How well do first-principles methods describe FeSO4·2H2O (Pccn)?

Volume
- experiment: 9.17 Å³/atom (293 K, diffraction)
- calculated, r2SCAN+U: 9.28 Å³/atom